Simulation summary

Cs2Pt3S2Se2 (Fmm2), +3% uniaxial strain along [100]; SevenNet-l3i5 (machine-learned potential); lowest optical phonon at the zone centre (negative if imaginary) 31.86 cm⁻¹
B2 RuAl (#221), +2.4% uniaxial strain along [110], other dimensions held; PBEsol; lowest optical phonon at the zone centre (negative if imaginary) 291.4 cm⁻¹
Rb<sub>6</sub>Cl<sub>5</sub>Br (#65); PET-OMAD-S (machine-learned potential); lowest optical phonon at the zone centre (negative if imaginary) 37.25 cm⁻¹
Cd2SeTe (R3m), +1% biaxial strain in the (0001) plane; PBE; lowest optical phonon at the zone centre (negative if imaginary) 31.71 cm⁻¹
ordered Ta<sub>0.5</sub>Nb<sub>0.5</sub>C (#166), +1.5% uniaxial strain along [0001]; MACE-MPA-0 (machine-learned potential); lowest optical phonon at the zone centre (negative if imaginary) 93.39 cm⁻¹
ordered GaP<sub>0.5</sub>As<sub>0.5</sub> (#115); PBE; lowest optical phonon at the zone centre (negative if imaginary) 69.89 cm⁻¹
MgGeN<sub>2</sub> (#160), -0.75% biaxial strain in the (0001) plane; PBEsol; lowest optical phonon at the zone centre (negative if imaginary) 147.4 cm⁻¹
Si<sub>2</sub>CO<sub>6</sub> (#21); PBEsol; lowest optical phonon at the zone centre (negative if imaginary) -145.5 cm⁻¹; mean electronic relative permittivity 2.588; long-wavelength refractive index (mean over directions) 1.609
CuGaO2 (Pna21), -1% biaxial strain in the (100) plane; PBEsol; lowest optical phonon at the zone centre (negative if imaginary) 57.65 cm⁻¹
ordered Hg<sub>0.5</sub>Cd<sub>0.5</sub>Se (#156), at 1 GPa; Stillinger-Weber (force field); lowest optical phonon at the zone centre (negative if imaginary) 59.07 cm⁻¹
Zr<sub>2</sub>NbV<sub>2</sub>Re (#12); PBE; lowest optical phonon at the zone centre (negative if imaginary) 131.2 cm⁻¹
TaSbS<sub>5</sub> (#63); MACE-MPA-0 (machine-learned potential); lowest optical phonon at the zone centre (negative if imaginary) -95.04 cm⁻¹
calcite CaCO<sub>3</sub> (#167); PBE; lowest optical phonon at the zone centre (negative if imaginary) 111.1 cm⁻¹; mean electronic relative permittivity 2.719; long-wavelength refractive index (mean over directions) 1.649; birefringence (extraordinary less ordinary index) -0.188; vs lab value: electronic permittivity 2.17 (along c, infrared reflectance), refractive index 1.6 (calcite, at 589 nm, single value), size of the birefringence 0.172 (calcite, at 589 nm)
NbMoN2 (P-6m2), at 7.5 GPa; MACE-MPA-0 (machine-learned potential); lowest optical phonon at the zone centre (negative if imaginary) 182.1 cm⁻¹
L12 PtNi<sub>3</sub>, at 6 GPa; PBE; lowest optical phonon at the zone centre (negative if imaginary) 158.6 cm⁻¹
Pb<sub>7</sub>Se<sub>6</sub>Te (#12); PET-OMat-S (machine-learned potential); lowest optical phonon at the zone centre (negative if imaginary) 18.87 cm⁻¹
ordered InTe<sub>0.25</sub>Se<sub>0.5</sub>S<sub>0.25</sub> (#156); PBE+D3(BJ); lowest optical phonon at the zone centre (negative if imaginary) 16.71 cm⁻¹
PtPbSi (F-43m); PBEsol; lowest optical phonon at the zone centre (negative if imaginary) 133.1 cm⁻¹
zinc-blende InSb (F-43m), -1% biaxial strain in the (111) plane; PET-OMat-S (machine-learned potential); lowest optical phonon at the zone centre (negative if imaginary) 163.5 cm⁻¹
TiWAl<sub>6</sub> (#12); PET-OMat-S (machine-learned potential); lowest optical phonon at the zone centre (negative if imaginary) 147.8 cm⁻¹
ordered Ge<sub>0.75</sub>Sn<sub>0.25</sub> (#164), +0.8% biaxial strain in the (0001) plane; PBE; lowest optical phonon at the zone centre (negative if imaginary) 37.17 cm⁻¹
SbInP<sub>2</sub> (#8); PET-OMat-S (machine-learned potential); lowest optical phonon at the zone centre (negative if imaginary) 34.57 cm⁻¹
Sn3C5 (P-43m); PBEsol; lowest optical phonon at the zone centre (negative if imaginary) 145.7 cm⁻¹
tetragonal rutile SnO<sub>2</sub>; SevenNet-0 (machine-learned potential); lowest optical phonon at the zone centre (negative if imaginary) 109.9 cm⁻¹
Ga<sub>2</sub>AlAs<sub>2</sub>Sb (#156); PET-OMat-S (machine-learned potential); lowest optical phonon at the zone centre (negative if imaginary) 46.14 cm⁻¹
CuAu-type In<sub>0.5</sub>Ga<sub>0.5</sub>As; PBEsol; lowest optical phonon at the zone centre (negative if imaginary) 57.73 cm⁻¹
Mg2AsBr (#160); LDA; lowest optical phonon at the zone centre (negative if imaginary) 45.35 cm⁻¹
BiSbO<sub>4</sub> (#65), +0.8% biaxial strain in the (001) plane; PBEsol; lowest optical phonon at the zone centre (negative if imaginary) 79.66 cm⁻¹; mean electronic relative permittivity 6.446; long-wavelength refractive index (mean over directions) 2.539
GaSBr (#59), -3.6% uniaxial strain along [010]; PBE+D3(BJ); lowest optical phonon at the zone centre (negative if imaginary) 61.78 cm⁻¹
ordered PbS<sub>0.25</sub>Se<sub>0.25</sub>Te<sub>0.5</sub> (#25); GFN1-xTB (tight binding); lowest optical phonon at the zone centre (negative if imaginary) -155.9 cm⁻¹
ordered KCl<sub>0.5</sub>Br<sub>0.5</sub> (#166); PBE; lowest optical phonon at the zone centre (negative if imaginary) 79.86 cm⁻¹
Ti<sub>2</sub>MoCo (#123); PBEsol; lowest optical phonon at the zone centre (negative if imaginary) 138.8 cm⁻¹